Simulation summary

Within DFT-r2SCAN, LaFe4P12 (Im-3) (remark: doubtful: it includes the strain energy of another functional's geometry) is found to have a formation enthalpy of -0.56 eV/atom. Measurements on GeTe (R3m) find a formation enthalpy of -0.257 eV per atom (at 298 K). GeTe (germanium monotelluride) (P63/mmc) was studied in DFT (LDA), where its formation enthalpy equals -0.03 eV/atom. Cd2AsCl (R3m) was studied in PBE+D3 (remark: doubtful: it includes the strain energy of another functional's geometry), where its formation enthalpy equals -0.39 eV/atom. Pb3Hg2Te5 (C2/m) was studied in DFT-PBEsol, where its formation enthalpy equals -0.21 eV/atom. Within PBE+D3(BJ), InGaTe2 (R3m) is found to have a formation enthalpy of -0.27 eV/atom. Within DFT-PBEsol, SiP2O7 (P21/c) is found to have a formation enthalpy of -2.37 eV/atom. HfTi3NbN5 (I4mm) was studied in DFT (LDA) (remark: doubtful: it includes the strain energy of another functional's geometry), where its formation enthalpy equals -2.01 eV/atom. Within PBEsol+D3, Mg3CdZn2O6 (Cm) is found to have a formation enthalpy of -2.05 eV/atom. Within PBE+D3(BJ), Ga4SeS3 (P3m1) is found to have a formation enthalpy of -0.67 eV/atom. Measurements on CdTe (F-43m) find a formation enthalpy of -92.5 kJ/mol (single crystal, 298 K). Within r2SCAN+D4, cinnabar-type CdTe (P3221) (remark: doubtful: it includes the strain energy of another functional's geometry) is found to have a formation enthalpy of -0.45 eV/atom. LuGa2AlO6 (R3) was studied in optB88-vdW, where its formation enthalpy equals -2.74 eV/atom. Ba2GaTaN4 (P4mm) was studied in vdW-DF-C09 (remark: doubtful: it includes the strain energy of another functional's geometry), where its formation enthalpy equals -1.22 eV/atom. Within MACE-MPA-0 (machine-learned potential), Nb2Te5 (Cmmm) is found to have a formation enthalpy of -0.10 eV/atom. Within MACE-MPA-0 (machine-learned potential), TaSi5C6 (Pm) is found to have a formation enthalpy of -0.09 eV/atom. Within PBE+D3(BJ), SeS (selenium monosulfide) (C2) (C2 order with 100% unlike pairs) is found to have a formation enthalpy of -0.01 eV/atom. Ga3AlP4 (P-4m2) was studied in DFT-r2SCAN, where its formation enthalpy equals -0.58 eV/atom.